Compound & Symmetry & Case & measured & Theory & Remark & Result \\
\hline
hexagonal GePd₂ & P6̄2m, #189 & - & a = 6.712, c = 3.408 Å (Fe2P type) & DFT-LDA & - & lattice constant a 6.653 Å; lattice constant c 3.364 Å \\
cubic B₆Ce & Pm3̄m, #221 & - & a = 4.13 Å (D2_1 (CaB6 type)) & HSE06 hybrid DFT & - & lattice constant a 4.126 Å \\
rhombohedral F₃In & R3̄c, #167 & - & a = 5.419, c = 14.43 Å (VF3 type) & BLYP & - & lattice constant a 5.731 Å; lattice constant c 14.631 Å \\
orthorhombic Se₂Si & - & - & a = 5.998 Å (structure determination, on the paper's own axes) & GGA-PBE & - & lattice constant a 6.624 Å; lattice constant b 11.261 Å; lattice constant c 5.933 Å \\
SiI4 & Pa-3 & - & a = 11.99 Å (cubic, X-ray diffraction) & GGA-PBEsol & - & lattice constant a 11.927 Å \\
rhombohedral LiNO₃ & R3̄c, #167 & - & a = 4.692, c = 15.22 Å & PBE0 & - & lattice constant a 4.694 Å; lattice constant c 15.251 Å \\
bcc Fe & - & - & a = 2.866 Å (bcc, powder XRD) & vdW-DF2 & - & lattice constant a 2.893 Å \\
orthorhombic IIn & Cmcm, #63 & - & a = 4.75, b = 12.76, c = 4.91 Å (diffraction, on the paper's own axes) & HSEsol & - & lattice constant a 4.765 Å; lattice constant b 12.522 Å; lattice constant c 4.731 Å \\
Ba₄Cu₃Ge₂₀ clathrate & - & - & a = 10.676 Å (diffraction) & BEEF-vdW & - & lattice constant a 10.900 Å \\
Tl6SeI4 & P4/mnc & - & a = 9.18, c = 9.68 Å & RPBE & it relaxed far from the starting structure & lattice constant a 10.304 Å; lattice constant c 10.461 Å \\
monoclinic Al₄BaSe₇ & Pc, #7 & - & - & r2SCAN meta-GGA & - & lattice constant a 7.688 Å; lattice constant b 6.576 Å; lattice constant c 14.838 Å; cell angle β 121.02 degrees \\
monoclinic Cl₄Zr & P2/c, #13 & - & a = 6.361, b = 7.407, c = 6.256 Å (X-ray diffraction, on the paper's own axes) & SCAN & - & lattice constant a 6.426 Å; lattice constant b 7.464 Å; lattice constant c 6.272 Å; cell angle β 108.42 degrees \\
thortveitite-type Mn₂O₇P₂ & - & - & a = 6.62, b = 8.578, c = 4.538 Å (powder, 296 K, X-ray diffraction, on the paper's own axes) & PBE+D3 & D3 may have made this false & lattice constant a 6.667 Å; lattice constant b 8.559 Å; lattice constant c 4.558 Å; cell angle β 102.91 degrees \\
C15 Mo₂Zr & - & - & a = 7.596 Å (C15) & vdW-DF2 & - & lattice constant a 7.754 Å \\
α-ClCs & Pm3̄m, #221 & - & a = 4.123 Å (ClCs type, 298 K) & RPBE & - & lattice constant a 4.385 Å \\
orthorhombic KO₆Te₂Y & Pnma, #62 & - & a = 13.563, b = 5.991, c = 8.56 Å (298 K, diffraction, on the paper's own axes) & GGA-PBEsol & - & lattice constant a 13.419 Å; lattice constant b 6.031 Å; lattice constant c 8.437 Å \\
C15 TaV₂ & Fd3̄m, #227 & - & a = 7.16 Å (MgCu2 type, neutron diffraction) & GGA-PBE & - & lattice constant a 7.132 Å \\
Ti2AlC MAX phase & P63/mmc & - & a = 3.063, c = 13.645 Å (powder, X-ray diffraction) & AM05 & - & lattice constant a 3.032 Å; lattice constant c 13.651 Å \\
hexagonal Si₂Y & P6/mmm, #191 & - & a = 3.83, c = 4.14 Å (diffraction) & GGA-PBE & - & lattice constant a 4.103 Å; lattice constant c 3.955 Å \\
chalcopyrite AgAlS₂ & I4̄2d, #122 & - & a = 5.695, c = 10.26 Å & optB86b-vdW & - & lattice constant a 5.714 Å; lattice constant c 10.373 Å \\
cubic FeO₄V₂ & Fd3̄m, #227 & - & a = 8.453 Å (coulsonite) & vdW-DF2 & - & lattice constant a 8.573 Å \\
monoclinic NaP₂S₆Sm & P2₁/c, #14 & - & - & vdW-DF2 & - & lattice constant a 11.985 Å; lattice constant b 7.460 Å; lattice constant c 11.367 Å; cell angle β 110.34 degrees \\
cubic Co₂FeGa & Fm3̄m, #225 & - & a = 5.751 Å (powder X-ray diffraction) & DFT-LDA & - & lattice constant a 5.571 Å \\
rhombohedral RbSe₂Tb & R3̄m, #166 & - & a = 4.22, c = 23.631 Å (153 K, diffraction) & LAK & - & lattice constant a 4.280 Å; lattice constant c 23.848 Å \\
orthorhombic CdCs₂Ge₃S₈ & P2₁2₁2₁, #19 & - & a = 7.419, b = 12.51, c = 17.084 Å (293 K, diffraction, on the paper's own axes) & vdW-DF3-opt2 & - & lattice constant a 7.410 Å; lattice constant b 12.156 Å; lattice constant c 17.142 Å \\
layered LiCoO2 & R-3m & - & a = 2.817, c = 14.059 Å (powder) & B3LYP & - & lattice constant a 2.828 Å; lattice constant c 14.112 Å \\
InO₄V-III & - & - & a = 5.765, b = 8.542, c = 6.592 Å (diffraction, on the paper's own axes) & rVV10 & - & lattice constant a 5.823 Å; lattice constant b 8.588 Å; lattice constant c 6.720 Å \\
AgAsSe2 & R-3m & - & a = 3.915, c = 20.376 Å (diffraction) & B3LYP & - & lattice constant a 3.969 Å; lattice constant c 20.274 Å \\
fluorite O₂Tb & - & 4f states included as valence states & a = 5.213 Å (diffraction) & B3LYP & - & lattice constant a 5.282 Å \\
CsCl-type HfRu & - & - & a = 3.233 Å (diffraction) & BEEF-vdW & - & lattice constant a 3.251 Å \\
hexagonal Mo₃O₈Zn₂ & P6₃mc, #186 & - & a = 5.773, c = 9.912 Å (18 K, diffraction) & rev-vdW-DF2 & - & lattice constant a 5.784 Å; lattice constant c 9.961 Å \\
V2CAs & P63/mmc & - & a = 3.11, c = 11.3 Å (MAX phase) & GGA-PBEsol & - & lattice constant a 3.070 Å; lattice constant c 11.292 Å \\